DFT results

EAM (force field) run on Al8Cu3Co in C2 finished: V/N = 15.7 Å³ per atom
PBEsol run on zinc(II) sulfide (ZnS) in R3m finished: theoretical band gap Eg = 2.12 eV; vs measured: ZnS (phase not stated): band gap 3.54 eV (300 K, direct)
PET-OMAD-S (machine-learned potential) run on copper indium oxide (CuInO2) in R3m, uniaxial strain ∥ [11-20]: +1.5% finished: V/N = 13.4 Å³ per atom; vs measured: unstrained CuInO2 (R-3m): volume 13.60 Å³/atom (diffraction)
PBE run on HfZr2O6 in I4/mmm, at 1.5 GPa finished: V/N = 11.0 Å³ per atom
MACE-MPA-0 (machine-learned potential) run on ordered In0.5Ga0.5AlS3 in P-3m1 finished: Voigt–Reuss–Hill shear modulus = 31.86 GPa, VRH Young's modulus = 85.21 GPa, C11 = 126.4 GPa, C12 = 85.79 GPa, C13 = 50.29 GPa, C33 = 160.8 GPa
PBE run on HgB2TiO6 in R-3, (0001) in-plane biaxial strain of +1.5% finished: V/N = 11.0 Å³ per atom
r2SCAN run on SnMgS3 in P1 finished: average electron effective mass = 0.99 m0
PBEsol run on ordered Hf0.5Ti0.5Se2 in P-4m2, pressurized to 6 GPa (remark: doubtful) finished: electronic DOS in a window of about ±0.2 eV centered on the Fermi energy = 0.127 states/eV per atom